ordered SnS1.25Te0.75 [Cm, No. 8], under biaxial strain of +3% in the (100) plane by PBE+D3(BJ) -> volume 27 Å3/atom
BaSrHf2O6 [P4/mmm], +1% biaxial strain in the (001) plane by DFT-PBE -> volume 15 Å3/atom
W6Ta [C2/m, No. 12], under biaxial strain of -1.2% in the (001) plane by CHGNet 0.3.0 (machine-learned potential) -> volume 16 Å3/atom
tetragonal SrTiO3 [I4/mcm], -1% biaxial strain in the (001) plane by rigid-ion Morse (force field) (remark: doubtful) -> volume 12 Å3/atom; vs measured: unstrained SrTiO3 (I4/mcm): volume 11.84 Å³/atom (diffraction)